Task: estimate the r²SCAN+rVV10 result for a Ti_As center (6-fold site) in As2Se3 (#12) (8.33% Ti).
Answer: a 13.64 angstrom, cell parameter along the b axis 3.787 angstrom, lattice parameter c 9.433 angstrom, ⟨dNN⟩ (dopant site, 6-fold coordination) 2.588 angstrom and ΔV_atom/V_atom 0.646 %

Task: estimate the r2SCAN meta-GGA result for a Pb_Sn center in SnZnCrSe4 (#74) (1 in 4).
Answer: a 7.770 angstrom, cell parameter along the b axis 7.739 angstrom, lattice parameter c 10.97 angstrom, ⟨dNN⟩ (dopant site, 6-fold coordination) 2.913 angstrom and ΔV_atom/V_atom 1.117 %

Task: estimate the r2SCAN meta-GGA result for a Pd_Co center in VIrCoGa (#216) (1 in 8).
Answer: a 5.951 angstrom, ⟨dNN⟩ (dopant site, 8-fold coordination) 2.630 angstrom and ΔV_atom/V_atom 1.022 %

Q: What does r2SCAN meta-GGA give for TaNb2CrN2 (P4/nmm)?
A: The a is 3.072 angstrom, the lattice parameter c is 15.47 angstrom, the mass density is 10.16 g/cm³, the mean NN distance is 2.140 angstrom and the shortest interatomic distance is 2.009 angstrom.

Q: What does GGA-PBEsol give for a P_Se center in Bi3SeS3 (#11) (1 in 4)?
A: The a is 8.692 angstrom, the cell parameter along the b axis is 3.946 angstrom, the lattice parameter c is 11.33 angstrom, the ⟨dNN⟩ (dopant site, 6-fold coordination) is 2.920 angstrom and the ΔV_atom/V_atom is -0.989 %.

Task: estimate the r2SCAN meta-GGA result for a Hg_Ga center (4-fold site) in ScIr2Ga7 (#69) (1 in 21).
Answer: a 5.896 angstrom, cell parameter along the b axis 5.900 angstrom, lattice parameter c 19.84 angstrom, ⟨dNN⟩ (dopant site, 2-fold coordination) 2.730 angstrom and ΔV_atom/V_atom 1.255 %

Q: What does HSE06 hybrid DFT give for a Nb_Zr center (site 3 of 6) in Zr6O11 (#25) (16.7% Nb)?
A: The a is 3.566 angstrom, the cell parameter along the b axis is 3.578 angstrom, the lattice parameter c is 15.42 angstrom, the ⟨dNN⟩ (dopant site, 4-fold coordination) is 2.051 angstrom and the ΔV_atom/V_atom is -1.298 %.

Task: estimate the GGA-PBEsol result for a Na_Li center in CsLi2BiBr6 (#148) (1 in 6).
Answer: a 6.980 angstrom, lattice parameter c 25.88 angstrom, ⟨dNN⟩ (dopant site, 6-fold coordination) 2.910 angstrom and ΔV_atom/V_atom 1.730 %

Task: estimate the r2SCAN meta-GGA result for Mg4Zn3O7 (#146).
Answer: a 7.917 angstrom and lattice parameter c 7.327 angstrom

Q: What does r²SCAN+D3(BJ) give for an As_Te center in 1T-SiTe2 (1 in 36)?
A: The a is 3.762 angstrom, the lattice parameter c is 6.745 angstrom, the ⟨dNN⟩ (dopant site, 3-fold coordination) is 2.477 angstrom and the ΔV_atom/V_atom is -0.813 %.

Q: What does r2SCAN meta-GGA give for D019 Co3Pt?
A: The a is 5.193 angstrom, the lattice parameter c is 4.109 angstrom, the mass density is 12.87 g/cm³, the mean NN distance is 2.481 angstrom and the shortest interatomic distance is 2.443 angstrom.

Q: What does HSE06 hybrid DFT give for a Mo_Nb center in NbVO5 (#31) (12.5% Mo)?
A: The a is 3.699 angstrom, the cell parameter along the b axis is 4.079 angstrom, the lattice parameter c is 12.19 angstrom, the ⟨dNN⟩ (dopant site, 6-fold coordination) is 1.938 angstrom and the ΔV_atom/V_atom is 0.140 %.

Task: estimate the r2SCAN meta-GGA result for CaZrSi2O7 (C2).
Answer: a 6.863 angstrom, cell parameter along the b axis 8.687 angstrom, lattice parameter c 4.693 angstrom, mass density 3.627 g/cm³, mean NN distance 1.727 angstrom and β (conventional cell) 101.5 deg
When it is measured, a = 6.852 Å (single crystal, single-crystal X-ray diffraction, on the paper's own axes) and the density is 3.62 g/cm³ (gittinsite, calculated from X-ray cell).

Q: What does r²SCAN+D3(BJ) give for a P_S center (next to 2 Pt and 1 Zr) in ZrPt3S3Se5 (#6) (1 in 6)?
A: The a is 6.252 angstrom, the cell parameter along the b axis is 3.686 angstrom, the lattice parameter c is 10.89 angstrom, the ⟨dNN⟩ (dopant site, 3-fold coordination) is 2.485 angstrom and the ΔV_atom/V_atom is -3.690 %.

Task: estimate the r2SCAN meta-GGA result for a Pt_Ni center in SrNiCuZn (#160) (1 in 8).
Answer: a 4.207 angstrom, lattice parameter c 15.72 angstrom, ⟨dNN⟩ (dopant site, 6-fold coordination) 2.560 angstrom and ΔV_atom/V_atom 1.095 %

Task: estimate the r2SCAN meta-GGA result for Ti2PtSi2 (P4/mbm).
Answer: a 6.196 angstrom, lattice parameter c 3.826 angstrom, mass density 7.845 g/cm³, mean NN distance 2.449 angstrom and average nearest-neighbor distance around Si (CN = 9) 2.561 angstrom